- PbS, isolated sheet: HSE06@PBE calculated band gap 2.10 eV
- GeO₈Si₃ (Pmmm), under +0.75% shear between [001] and [100]: HSE06@PBE calculated band gap 5.98 eV
- tetragonal scheelite INaO₄, (001)-plane biaxial strain: -3%: HSE06@PBE calculated band gap 3.92 eV
- 2H-CSi, under +3.38% shear between [0001] and [1-100]: GW (G0W0@PBE) calculated band gap 3.04 eV [measured: unstrained CSi (2H, P63mc): band gap 3.33 eV (indirect, exciton gap)]
- Al₅Ga₃N₈ (P-4), -3.6% biaxial (100) strain at constant perpendicular cell length: HSE06@PBE calculated band gap 4.57 eV
- 2H-MoTe₂, external pressure of 1.5 GPa: HSE06@PBE calculated band gap 0.97 eV [measured: MoTe2 (P63/mmc) at ambient pressure: band gap 1.0 eV (single crystal, resistivity versus temperature)]
- CuO₆Pb₂W (I4/m): PBEsol calculated band gap 0.00 eV
- AlGa₂In₂N₅ (C222₁): PBEsol calculated band gap 0.61 eV
- BiSbSeTe₂ (Pm): PBE+D3(BJ) (remark: doubtful: the gap is so narrow that the bands may be crossed or inverted) calculated band gap 0.12 eV
- AlNbO₄ (P-4m2), external pressure of 20 GPa: vdW-DF calculated band gap 2.27 eV
- GaIn₃P₄ (Cm), uniaxial ε_[001] = +1%, ε⊥ = 0: PBEsol calculated band gap 0.53 eV [measured: In0.75Ga0.25P (P63mc): band gap 1.6 eV (nanostructure, 10 K, photoluminescence assigned to band-to-band emission)]
- FeNiCl4 (C2/m): rev-vdW-DF2 calculated band gap 0.00 eV
- MoN₂V (P4/mmm): HSE06 (remark: doubtful) calculated band gap 0.00 eV
- purple plague (Al₂Au) (Fm-3m), uniaxial ε_[111] = +1%, ε⊥ = 0: optB88-vdW calculated band gap 0.00 eV [measured: unstrained Al2Au (Fm-3m): band gap 0 eV (a metal, no gap)]
- Sr3Ru2O5Br2 (I4/mmm), -3% biaxial strain in the (001) plane: PBEsol calculated band gap 0.00 eV
- Pb₆Se₇Zn (R-3m), uniaxial strain ∥ [0001]: +2.4%: PBE calculated band gap 0.00 eV
- AlAs₄Ga₃ (Amm2): HSE06 calculated band gap 1.35 eV [measured: Ga0.75Al0.25As (alloy, F-43m): band gap 1.81 eV (film, 300 K, direct, reflectivity)]
- cubic BaO₃Ti (Pm-3m): LDA calculated band gap 1.76 eV [measured: band gap 3.41 eV (thermal gap from high-temperature equilibrium conductivity (above 600 C), conductivity minimum vs PO2)]
- Al₈Cu₃Ir (C222), (001)-plane biaxial strain: +3%: SCAN calculated band gap 0.00 eV
- INbSb (P3m1): MS2 calculated band gap 0.00 eV
- AgF₂Na (P3m1): HSE06@PBE calculated band gap 2.36 eV
- GeSb₂Se₂Te₂, isolated sheet: HSEsol calculated band gap 0.76 eV
- wurtzite AlN (P63mc), +1.5% uniaxial strain along [11-20], other dimensions held: GW (G0W0@PBE) calculated band gap 5.60 eV [measured: unstrained AlN (2H, P63mc): band gap 6.2 eV (direct)]
- BaCaHf₂O₆ (P4/mmm), in the unit cell of BaCaTi₂O₆: PBE calculated band gap 3.79 eV